First-principles data

potassium sulfate (#62) by revTPSS -> compression modulus 26 GPa
YNiGe3 (Cmmm) by DFT (PBE) -> ΔHf -0.58 eV per atom
BiSbTeSe2 (#160) by BLYP (remark: it relaxed far from the starting structure) -> atomic volume 49.2 Å3/atom
tetragonal lanthanum oxychloride (#129) by DFT (PBEsol) -> atomic volume 18.9 Å3/atom; vs experimental value: volume 19.47 Å³/atom (293 K, diffraction)
hcp Co (P63/mmc) by OFR2 -> atomic volume 10.4 Å3/atom; vs experimental value: volume 11.07 Å³/atom (diffraction)
rock salt potassium fluoride by DFT (PBEsol) -> ΔHf -2.72 eV per atom; vs experimental value: formation enthalpy -563 kJ/mol (298 K)
silicon tetraiodide (#205) by optB88-vdW -> ΔHf -0.32 eV per atom; vs experimental value: formation enthalpy -189.5 kJ/mol (298 K)
siderite (FeCO3) (R-3c) by r2SCAN meta-GGA -> unit cell dimension a 4.679 Å, lattice parameter c 15.269 Å; vs experimental value: a = 4.689, c = 15.373 Å (siderite, calcite type)
chromium (#229) by AM05 -> isotropic shear modulus 137 GPa, polycrystalline elastic modulus E 353 GPa, Poisson's ratio (polycrystalline average) 0.292, second-order elastic constant C11 540 GPa, second-order elastic constant C12 154 GPa, second-order elastic constant C13 154 GPa; vs experimental value: shear modulus 115.4 GPa, Young's modulus 279 GPa (293 K), Poisson's ratio 0.215 (300 K, fully annealed bulk), C11 348 GPa (bcc), C12 67.8 GPa (bcc, single crystal, 298 K, adiabatic)
BaCoF4 (Cmc21) by RPBE -> ΔHf -2.74 eV per atom
calcium titanium silicate (#15) by revPBE+D3, Reuss's bound, as under hydrostatic pressure -> compression modulus 124 GPa; vs experimental value: bulk modulus 131.4 GPa (titanite A2/a, isothermal, high-pressure A2/a phase, fit to data above 3.6 GPa, K' fixed at 4, high-pressure X-ray diffraction)
Heusler Ni2VGa by OFR2 -> Ni spin magnetic moment ms 0.00 μ_B, V spin magnetic moment ms 0.00 μ_B
cubic perovskite barium zirconate by HSE06 hybrid DFT -> ΔHf -3.42 eV per atom; vs experimental value: formation enthalpy -1780 kJ/mol (298 K, Barin's thermochemical tables)
X2-Y2SiO5 (C2/c) by HSEsol -> calculated lowest direct bandgap 6.46 eV; vs experimental value: optical gap 6.69 eV (8 K)
tungsten tetrachloride (#12) by SCAN -> W spin magnetic moment ms 0.00 μ_B
vanadium(III) chloride (#148) by r2SCAN meta-GGA -> binding energy per atom relative to free atoms 3.78 eV per atom; vs experimental value: cohesive energy 3.76 eV per atom (heats of formation)
CsCl-type LuIr by vdW-DF3-opt2 -> ΔHf -0.92 eV per atom; vs experimental value: formation enthalpy -171 kJ/mol (298 K, high temperature calorimetry)
LuRh2 Laves phase by vdW-DF-cx -> net magnetization 0.00 μB/atom
α-boron suboxide by B3LYP -> calculated lowest direct bandgap 3.50 eV
Bi2O2Se (I4/mmm), on the r2SCAN structure by B3LYP -> calculated lowest direct bandgap 2.53 eV
rutile iron(II) fluoride by optB88-vdW -> atomic volume 12.2 Å3/atom; vs experimental value: volume 12.16 Å³/atom (diffraction)
TlAsS2 (#14), geometry optimized at the r²SCAN+rVV10 level by CAM-B3LYP -> calculated lowest direct bandgap 4.98 eV; vs experimental value: band gap 2.25 eV (lorandite, single crystal, polarized optical spectroscopy)
Li2ZnGe (#216) by r2SCANh -> atomic volume 14.1 Å3/atom; vs experimental value: volume 14.28 Å³/atom (diffraction)
rock salt europium monoxide by vdW-DF2 -> longitudinal acoustic velocity (vL) 4.54 km/s, transverse sound velocity vt 2.66 km/s, θ_Debye 339 K; vs experimental value: Debye temperature 353 K